First-principles data

Q: What does PBE+D3(BJ) give for an atomically thin sheet of zinc aluminum sulfide (ZnAl2S4)?
A: The calculated Eg is 0.00 eV.

Task: estimate the HSE06@PBE result for LaY3O6 [Cm] (+1.6% uniaxial strain along [001]).
Answer: calculated Eg 5.84 eV

Q: What does PBE+D4 give for In2CO [P4/mmm] (+1% biaxial strain in the (001) plane)?
A: The calculated Eg is 0.00 eV.

Task: estimate the GW (G0W0@PBE) result for B2 CsBr.
Answer: calculated Eg 6.92 eV
Experimentally, it has a band gap of 7.3 eV (CsCl type, mostly low-temperature values).

Q: What does HSE06@PBE give for CSi2N4 [P21/m, monoclinic] (+1% uniaxial strain along [010])?
A: The calculated Eg is 3.43 eV.

Task: estimate the GFN1-xTB (tight binding) result for NbMoSe2S2 [P3m1, trigonal] (P3m1 order with 40% unlike pairs).
Answer: calculated Eg 0.00 eV

Q: What does WC give for barium strontium tungsten oxide (BaSrW2O6) [P4/mmm, tetragonal]?
A: The calculated Eg is 0.00 eV.

Q: What does DFT-r2SCAN give for HfGe3O8 [Cmmm, orthorhombic] (-3.6% biaxial strain in the (001) plane)?
A: The calculated Eg is 3.02 eV.

Q: What does HSEsol give for scandium aluminum nitride (ScAlN2) [P3m1, trigonal] (-3.6% uniaxial strain along [11-20], other dimensions held)?
A: The calculated Eg is 4.46 eV.

Task: estimate the DFT-PBE result for 2H-SiC [P63mc, hexagonal] (at 5 GPa).
Answer: calculated Eg 2.26 eV
As measured, SiC (2H, P63mc) at ambient pressure has a band gap of 3.2 eV.

Task: estimate the GW (G0W0@PBE) result for SbSI [P21/m, monoclinic] (-1.5% uniaxial strain along [100]) (remark: doubtful: the cells may differ in a second way, such as a distortion that only some of them made, so their differences needn't come from the stated change).
Answer: calculated Eg 1.95 eV
As measured, unstrained SbSI (phase not stated) has an optical gap of 1.95 eV (single crystal, light polarized perpendicular to spontaneous polarization, optical absorption).

Task: estimate the BLYP result for intermetallic CoNi [Fd-3m, cubic].
Answer: calculated Eg 0.00 eV

Task: estimate the DFT-PBEsol result for Pb2SeSO6 [Pm].
Answer: calculated Eg 2.89 eV

Q: What does DFT-PBE give for Hg2SSe [P-4m2] (on the lattice of Cd2SSe)?
A: The calculated Eg is 0.00 eV.

Task: estimate the DFT-PBE result for gold aluminum chromium sulfide (AuAlCr4S8) [F-43m, cubic] (remark: doubtful: the gap is so narrow that the bands may be crossed or inverted).
Answer: calculated Eg 0.03 eV

Task: estimate the PBE0 result for SiGe [P-6m2, hexagonal] (+1.6% biaxial strain in the (0001) plane).
Answer: calculated Eg 1.52 eV
As measured, Si0.5Ge0.5 (alloy, amorphous) has an optical gap of 1.43 eV (film, hydrogenated a-Si,Ge:H, about 50 at.% Ge, magnetron sputtered, Tauc plot).

Task: estimate the GLLB-SC result for magnesium zinc fluoride (Mg3ZnF8) [Immm, orthorhombic].
Answer: calculated Eg 9.72 eV

Task: estimate the LAK result for tungsten rhenium oxide (WReO6) [P4/mmm, tetragonal].
Answer: calculated Eg 0.00 eV

Task: estimate the DFT-PBEsol result for MoP [F-43m].
Answer: calculated Eg 0.00 eV
As measured, MoP (P-6m2) has a band gap of 0 eV (a metal, no gap).

Task: estimate the optB88-vdW result for CdSnO2 [P21/m].
Answer: calculated Eg 0.60 eV

Task: estimate the DFT-PBE result for VWSi4 [C2/m] (+1% biaxial strain in the (001) plane).
Answer: calculated Eg 0.00 eV

Task: estimate the DFT-HSE06 result for Sn2TiS5Se [P3m1, trigonal] (remark: doubtful: the step to a band edge, which was taken from another method's bands, may not hold here).
Answer: calculated Eg 0.84 eV

Task: estimate the DFT (LDA) result for intermetallic WMoRu6 [P-6m2, hexagonal] (+3% biaxial strain in the (0001) plane).
Answer: calculated Eg 0.00 eV

Task: estimate the DFT-PBE result for L12 NiPt3 [Pm-3m] (-3.6% biaxial strain in the (110) plane, other dimensions held).
Answer: calculated Eg 0.00 eV